At the PET-MAD-S 1.6 (machine-learned potential) level, Mo6AgS8 (R-3) (+1.5% uniaxial strain along [1-100]) shows an average volume per atom of 19 Å³ per atom. At the GGA-PBEsol level, orthorhombic Ge1 Si3 (#42) (remark: doubtful: the gap is so narrow that the bands may be crossed or inverted) shows a calculated band-gap energy of 0.0 eV. According to r²SCAN, Gd3AlC (Pm-3m) (+1% biaxial strain in the (001) plane) has a total magnetic moment per atom of 4.3 μB/atom. At the HSE06@PBE level, cubic perovskite lanthanum aluminium oxide (9 GPa) shows a calculated smallest direct gap of 5.389 eV. In experiments on LaAlO3 (perovskite, R-3c) at ambient pressure, the band gap is 5.6 eV. At the GGA-PBE level, Ta2NbP3 (P-6) shows an average volume per atom of 18 Å³ per atom. At the PET-OMAD-S (machine-learned potential) level, zinc telluride ([001] axis strained uniaxially by -1.6%) shows a strain-induced change in total energy of 0.815 meV atom⁻¹ and a σ_uniaxial (tensile > 0) of -0.593 GPa. According to PBE+D3(BJ), trigonal platinum disulphide (#164) (remark: without LO-TO splitting) has a highest Γ-point phonon frequency of 334 cm^-1. Experimentally, PtS2 (P-3m1) has a highest zone-centre phonon of 343 cm⁻¹ (film, Raman). According to GGA-PBEsol, tetragonal Mo1 O6 W1 (#99) has an average volume per atom of 14 Å³ per atom. According to LDA, hexagonal Mo1 Se4 W1 (#187) has a direction-averaged hole mass m_h (harmonic mean) of 0.891 mₑ. At the r2SCAN+D3(BJ)-ATM+SOC level, gallium(III) antimonide shows a calculated band-gap energy of 0.3 eV. Experiment gives it a band gap of 0.67 eV. At the revPBE level, hexagonal C2 Si1 Zr1 (#186) (-3% (0001) biaxial strain) shows a calculated band-gap energy of 0.7 eV. At the MS2 level, monoclinic Cd4 S2 Se1 Te1 (#8) shows a direction-averaged hole mass m_h (harmonic mean) of 0.302 mₑ. According to r²SCAN, BaSnO2S (P4/mmm) (remark: doubtful) has a N(E) within ~0.2 eV of E_F of 0.077 states/eV per atom. According to revPBE, cubic titanium(II) bromide (#225) has a total magnetic moment per atom of 0.7 μB/atom. At the RPBE level, tetragonal Hf1 O8 Ti1 Zr2 (#82) (+1% (110) biaxial strain) shows a calculated band-gap energy of 3.3 eV. According to r²SCAN, orthorhombic indium monobromide (#63) (1.5 GPa) has a melting temperature T_m of 568.6 K. Measurements on InBr (Cmcm) at ambient pressure find a melting point of 548 K. At the LDA level, orthorhombic O6 Pb1 Sn1 Zr2 (#25) shows a heat of formation of -2.8 eV/atom. At the RPBE level, NbWTi2O8 (P2/m) (+2% biaxial strain in the (010) plane, other dimensions held) shows a N(E) within ~0.4 eV of E_F of 0.500 states/eV per atom. At the PET-OMat-S (machine-learned potential) level, CoAg3Cu2 (P4mm) shows a heat of formation of 0.2 eV/atom. At the MACE-MPA-0 (machine-learned potential) level, monoclinic As1 Ga5 N2 P2 (#8) shows an average volume per atom of 17 Å³ per atom. According to GGA-PBEsol, tetragonal Cd4 Mg3 Te8 Zn1 (#119) (1.5 GPa) has a volume change of -3.379 %. According to GGA-PBE, tetragonal Ba2 O6 Sb1 V1 (#123) has a unit-cell edge length a of 4.082 angstrom, a unit-cell edge length c of 8.286 angstrom, a theoretical density of 6.536 g/cc and an average nearest-neighbour interatomic distance of 2.193 angstrom. According to GGA-PBEsol, Cd2SSe (P-6m2) (+2.4% biaxial strain in the (0001) plane) (remark: without LO-TO splitting) has a highest Γ-point phonon frequency of 202 cm^-1. According to GGA-PBEsol, orthorhombic Co2 Cu1 O2 S2 (#74) ([001] axis strained uniaxially by +0.5%) has an average volume per atom of 12 Å³ per atom. According to r²SCAN, rhombohedral C4 Ge3 Si7 (#160) (-2.25% biaxial strain parallel to (0001), zero out-of-plane strain) has a N(E) within ~0.4 eV of E_F of 0.221 states/eV per atom. According to GLLB-SC, tetragonal S1 Te1 Zn2 (#115) (-0.75% (110) biaxial strain) has an effective mass of electrons of 0.14 mₑ. At the GGA-PBEsol level, orthorhombic Co1 Pd5 Sn2 (#25) (2.5 GPa) shows a total magnetic moment per atom of 0.2 μB/atom. According to optB88-vdW, PtCoO2 (R-3m) (-0.75% biaxial strain in the (0001) plane) has a mean carrier speed at the Fermi energy of 5.808 10⁵ m/s. According to r²SCAN, orthorhombic Ca2 O9 Sr1 Ti3 (#38) has an average volume per atom of 12 Å³ per atom. According to r²SCAN, monoclinic Fe1 Nb2 O8 Y1 (#13) has a largest single-site spin moment (m_max) of 4.150 μB. According to revTPSS, HfTiSi2 (Cmmm) (remark: doubtful) has a mean carrier speed at the Fermi energy of 3.980 10⁵ m/s. According to GGA-PBE, trigonal Hf1 O6 V2 (#164) has a N(E) within ~0.2 eV of E_F of 0.571 states/eV per atom, a spin polarization near the Fermi level of 100 % and a largest single-site spin moment (m_max) of 1.103 μB.